Computed values

1. Hf2TiC3 (I4/mmm): rev-vdW-DF2 (remark: doubtful: it includes the strain energy of another functional's geometry) formation energy -0.98 eV atom⁻¹
2. (010) Mo2Ta3 surface (Fmmm), 6.9 Å thick: BLYP density of states within about 0.2 eV of the Fermi energy 1.135 states/eV per atom
3. (11-20) ordered Ga0.8Al0.2P surface (R3m), 5.7 Å thick: DFT (LDA) valence band maximum below the vacuum level 5.61 eV
4. 8H-CSi, N_{C} center (site 1 of 4), x_N = 12.5%: DFT-PBE unit-cell edge length a 3.094 Å, lattice parameter c 20.08 Å, avg. dopant–NN distance (4 neighbors) 1.900 Å, relative change in mean atomic volume -0.895 %
5. (100) ordered Mg0.5Zn0.5O surface (Pmn2_1), 9.9 Å thick: DFT-PBE electron affinity χ 3.65 eV
6. A-type Y2O3 (P-3m1), (0001) surface, 17.7 Å film: DFT-PBE valence band maximum below the vacuum level 6.29 eV
7. (100) delta-Cl2Zn surface, 12.8 Å thick: RPBE (remark: doubtful: it includes the strain energy of another functional's geometry) specific surface energy 0.23 J m-2
8. (100) D023 Al3Hf surface, 7.9 Å thick: DFT-PBE E_vac − EF 4.33 eV
9. rock-salt PbSe (Fm-3m), neutral Se_{Pb} center, lead-rich, 32 atoms/cell: optB88-vdW (remark: doubtful: it includes the strain energy of another functional's geometry) defect formation energy 3.87 eV
10. CoFeTi2 (P4/mmm): AM05 density of states within about 0.4 eV of the Fermi energy 0.818 states/eV per atom, spin polarisation of the electronic states near the Fermi level 21.49 %, highest spin magnetic moment among all atomic sites 0.648 μB
11. Ga2NbSb2Sc (Amm2): MACE-MPA-0 (machine-learned potential) bulk modulus B0 91 GPa
12. AgAu3In (P3m1): DFT-PBE unit-cell edge length a 4.614 Å, lattice parameter c 5.711 Å
13. CGeSi4 (P3m1): DFT-PBEsol unit-cell edge length a 3.604 Å, lattice parameter c 9.032 Å
14. Ga5P2As3 (Imm2): HSE06@PBE calculated minimum direct energy gap 1.721 eV [measured: GaAs0.6P0.4 (alloy, F-43m): band gap = 1.91 eV (300 K)]
15. PtSe (P4_2/m): PET-OMat-S (machine-learned potential) formation energy -0.29 eV atom⁻¹
16. (11-20) CdIMnP surface (P3m1), 5.9 Å thick: DFT-PBE (remark: doubtful: the cells may differ in a second way, such as a distortion that only some of them made, so their differences needn't come from the stated change) magnetic moment per atom 0.75 μB per atom